Simulation summary

Task: estimate the rMS-RPBEl result for a (110)-oriented surface of BaAg2SiSe2Te2 in Fmm2 (film 14.5 angstroms in thickness).
Answer: ionization energy 4.9 eV

Q: What does GGA-PBEsol give for a (11-20)-oriented surface of Mg-Ga compound MgGa in P-6m2 (film 7.9 angstroms in thickness)?
A: The density of states within about 0.2 eV of the Fermi level is 0.424 states/eV per atom.

Q: What does r²SCAN give for a (100)-oriented surface of sodium nickel oxide NaNiO2 in Pmmn (film 7.0 angstroms in thickness)?
A: The surface energy is 1.9 J/m².

Q: What does GGA-PBEsol give for ordered Al0.5Ga3.5C3 in Pm (remark: doubtful: it relaxed to a cell whose proportions differ from the given one's by over 8%)?
A: The onset of strong absorption (10 per μm) is 2.439 eV, the reflectance at 589 nm is 34.84 %, the refractive index at 589 nm is 3.867, the extinction coefficient at 589 nm is 0.221, the refractive index at 193 nm is 2.340 and the extinction coefficient at 193 nm is 2.649.

Q: What does HSE give for the (110) surface of V5RhPt4 in P4/mmm (3.8 Å film)?
A: The density of states within about 0.2 eV of the Fermi level is 0.787 states/eV per atom.

Q: What does TM give for the (100) surface of alpha-cristobalite GeO2 in P41212 (12.5 Å film) (remark: doubtful: it includes the strain energy of another functional's geometry)?
A: The surface energy is 0.4 J/m².

Q: What does r²SCAN give for the Hf-Ti-In-Al compound HfTi3In2Al2 in I4mm?
A: The density of states within about 0.4 eV of the Fermi level is 0.713 states/eV per atom, the shear modulus (Hill average) is 64.56 GPa, the Young's modulus (Hill average) is 162.5 GPa, the energy of mixing from Ti2InAl and Hf2InAl in the P4/mmm structure is 4.183 meV/atom, the Poisson's ratio (Hill average) is 0.258 and the longitudinal speed of sound in a polycrystal is 5.343 km/s.

Q: What does r²SCAN give for VGe3O8 in Immm?
A: The volume is 9 Å³ per atom.

Task: estimate the LDA result for As2OS2 in C2/m (remark: doubtful).
Answer: hole mass (harmonic mean over directions) 0.875 m_e

Task: estimate the GGA-PBEsol result for the neutral point defect V_{In} (site 3 of 3) in indium sulfide In5S7 in C2/m (36-atom cell, S-rich growth conditions).
Answer: formation energy -0.4 eV

Q: What does GGA-PBEsol give for the Ca-Y-Pd-Al compound CaYPd4Al2 in P-6m2?
A: The elastic constant C33 is 101.2 GPa, the elastic constant C44 is 36.02 GPa, the Poisson's ratio (Hill average) is 0.310, the longitudinal speed of sound in a polycrystal is 4.477 km/s, the transverse speed of sound in a polycrystal is 2.351 km/s and the elastic Debye temperature is 295.5 K.

Task: estimate the PET-OMAD-S (machine-learned potential) result for In4AlP2As3 in Cm.
Answer: bulk modulus 61 GPa

Q: What does LDA give for a two-dimensional (2D) nanosheet of zirconium sulfide ZrS2 in R-3m (2-layer-thick film)?
A: The calculated band gap is 0.8 eV.
Experiment gives bulk ZrS2 (P-3m1) a band gap of 1.82 eV.

Q: What does PBEsol+DMFT give for a neutral H interstitial in VO in P4/nmm (32-atom cell) (remark: doubtful: the cells may differ in a second way, such as a distortion that only some of them made, so their differences needn't come from the stated change)?
A: The largest lasting moment of a d shell in the paramagnet is 0.698 μB and the largest instantaneous moment of a d shell is 1.820 μB.

Task: estimate the SevenNet-0 (machine-learned potential) result for LaLu5Nb2O14 in C2/m.
Answer: shear modulus (Hill average) 70.28 GPa, Young's modulus (Hill average) 180.6 GPa, highest zone-centre vibration of the computed cell 838.7 cm⁻¹, Poisson's ratio (Hill average) 0.285, longitudinal speed of sound in a polycrystal 5.322 km/s and transverse speed of sound in a polycrystal 2.919 km/s

Q: What does GAM give for In substituting for Zn in a sheet of SnZnS2 (1 in 8) (remark: doubtful)?
A: The electron affinity is 4.6 eV.

Q: What does r²SCAN give for a (0001) film of Ti3Mo2 (about 9 Å thick ({111} on the underlying cubic axes), with Mn for the outermost Ti)?
A: The density of states within about 0.2 eV of the Fermi level is 0.878 states/eV per atom.

Task: estimate the HISS result for a (11-20)-oriented surface of strontium magnesium arsenide SrMg2As2 in P-3m1 (film 8.8 angstroms in thickness).
Answer: calculated smallest direct gap 2.153 eV

Task: estimate the PBE0 result for the neutral point defect Sc_{Zn} in scandium zinc chromium oxide ScZnCrO4 in Imma (28-atom supercell).
Answer: calculated widest gap near the Fermi level 3.869 eV and calculated gap between filled and empty levels 0.000 eV

Q: What does LDA give for the point defect Rb_{Sr} in strontium calcium oxide Sr2CaO3 in P-3m1 (sublattice concentration 1/8) (remark: doubtful: the moment doesn't fit the electron count, so bands are partly filled on this k-mesh)?
A: The net spin moment of the cell is 0.743 μB and the largest spin moment on one atom is 0.081 μB.

Q: What does HISS give for a (0001)-oriented surface of tin telluride SnTe2 in P-3m1 (film 5.7 angstroms in thickness) (remark: doubtful: it includes the strain energy of another functional's geometry)?
A: The surface energy is 0.0 J/m².

Q: What does MACE-MPA-0 (machine-learned potential) give for HgZnSeTe in Pmn2_1?
A: The shear modulus (Hill average) is 16.64 GPa, the Young's modulus (Hill average) is 43.93 GPa, the Poisson's ratio (Hill average) is 0.321, the longitudinal speed of sound in a polycrystal is 3.094 km/s, the transverse speed of sound in a polycrystal is 1.590 km/s and the elastic Debye temperature is 171.0 K.

Q: What does HSE give for the point defect Ni_{Mg} in monoclinic MgWO4 (sublattice concentration 1/8)?
A: The calculated widest gap near the Fermi level is 4.706 eV, the calculated gap between filled and empty levels is 4.706 eV, the net spin moment of the cell is 2 μB and the largest spin moment on one atom is 1.760 μB.
In the lab, undoped MgWO4 (wolframite, monoclinic, P2/c) shows a band gap of 4.06 eV.

Task: estimate the HSE result for A15 Cr3Rh.
Answer: density of states within about 0.4 eV of the Fermi level 0.941 states/eV per atom